Sc4RhInGa2 (space group R-3m, No. 166), (11-20) surface plane, 9.5-Å-thick slab | r2SCAN+rVV10+SOC (remark: doubtful: it includes the strain energy of another functional's geometry) | surface energy per unit area 1.32 J/m^2
In3Ga2AsSb4 (space group Cm, No. 8), (010) surface plane, 8.9-Å-thick slab | MACE-MPA-0+D3(BJ) (machine-learned potential) | surface energy per unit area 0.60 J/m^2
ScNbPd6 (space group P4/mmm) | r²SCAN | mean density of states in a window of roughly ±0.4 eV centred on E_F 0.447 states/eV per atom
Zr3Ge2 (space group P4/mbm, No. 127), neutral Zr vacancy (V(Zr)) (4-fold site), 30 atoms/cell | HSE06 | mean density of states in a window of roughly ±0.4 eV centred on E_F 0.523 states/eV per atom
MoPd6Zn (space group P4/mmm, No. 123), W incorporated on the Mo sublattice (W(Mo)), on 1 of 4 sublattice sites | r2SCAN+rVV10+SOC | energy of substitution 0.00 eV
Sc3HfPd4 (space group R-3m, No. 166), (11-20) surface plane, 9.3-Å-thick slab | PBEsol | work function Φ 3.59 eV
Sr3IrN3 (space group P63/m, No. 176), neutral Ir self-interstitial (Ir(i)), 28 atoms/cell | HSE06 | mean density of states in a window of roughly ±0.4 eV centred on E_F 0.337 states/eV per atom
Cs2IrCl4I2 (space group I4/mmm) | PBEsol | mean density of states in a window of roughly ±0.4 eV centred on E_F 0.847 states/eV per atom | spin polarisation in the vicinity of the Fermi level -5.90 % | largest local spin magnetic moment μ_spin 0.176 μB
KSb4F13 (space group I-4, No. 82) | r2SCAN+D3(BJ)-ATM | computed widest gap in the density of states around E_F 5.315 eV | computed gap between the highest occupied and lowest unoccupied levels 5.315 eV
Ag3InSn2 (space group Cmcm, No. 63) | LDA (remark: doubtful: it includes the strain energy of another functional's geometry) | heat of formation 0.04 eV per atom
WTiSi2C4 (space group P3m1, No. 156), (11-20) surface plane, 6.3-Å-thick slab | HSE12s | electron affinity (EA) 4.02 eV
MgNiSi (space group I4/mmm), neutral Si-on-Mg antisite, 30-atom cell, from the pure elements | PBEsol | energy of formation 0.61 eV
TiRu2NiAl2 (space group P4mm, No. 99), Ga incorporated on the Al sublattice (Ga(Al)) (next to 5 Al, 4 Ni, 4 Ru and 1 Ti), on 1 of 8 sublattice sites | r2SCAN+SOC | mean density of states in a window of roughly ±0.4 eV centred on E_F 0.382 states/eV per atom
Mg2NiS2O2 (space group Cmmm) | LDA | heat of formation -1.59 eV per atom
RuAl2 (space group Fddd, No. 70), (001) surface plane, 6.6-Å-thick slab | PET-OMat-S+D3(BJ) (machine-learned potential) | surface energy per unit area 2.23 J/m^2
Ta5WMo6 (space group Immm), neutral N interstitial, 24-atom cell, from the pure elements | HSE06 (remark: doubtful: it includes the strain energy of another functional's geometry) | energy of formation -0.99 eV
Pb3Sn2Se2Te3 (space group R3m, No. 160) | LDA (remark: doubtful: it includes the strain energy of another functional's geometry) | heat of formation -0.35 eV per atom
ZnTe (space group F-43m) | HSE06 | computed widest gap in the density of states around E_F 2.222 eV | computed gap between the highest occupied and lowest unoccupied levels 2.222 eV [lab value: band gap = 2.26 eV]
brannerite UTi2O6, Bi incorporated on the Ti sublattice (Bi(Ti)), on 1 of 8 sublattice sites | r²SCAN | M_tot per cell 7 μB | largest local spin magnetic moment μ_spin 1.619 μB
Ti4InN2S (space group Amm2, No. 38) | HSE06 | mean density of states in a window of roughly ±0.4 eV centred on E_F 0.397 states/eV per atom
L12 TaCo3 (space group Pm-3m), Al substituting for Ta, 1 in 8 | HSE06 | mean density of states in a window of roughly ±0.4 eV centred on E_F 0.279 states/eV per atom
YCuO3 (space group Pnma, No. 62), (100) surface plane, 12.4-Å-thick slab | HSE06 | average nearest-neighbor distance 1.904 angstrom | z_max − z_min of the slab's atomic positions 11.11 angstrom | minimum distance between any two atoms 1.796 angstrom
β-strontium aluminate (space group P63, No. 173) | RS-DDH | computed widest gap in the density of states around E_F 7.513 eV | computed gap between the highest occupied and lowest unoccupied levels 7.513 eV [lab value: SrAl2O4 (P21): optical gap = 6.5 eV (onset of fundamental absorption in VUV spectra)]
MgY4Zn2Al (space group R-3m) | r²SCAN | heat of formation -0.33 eV per atom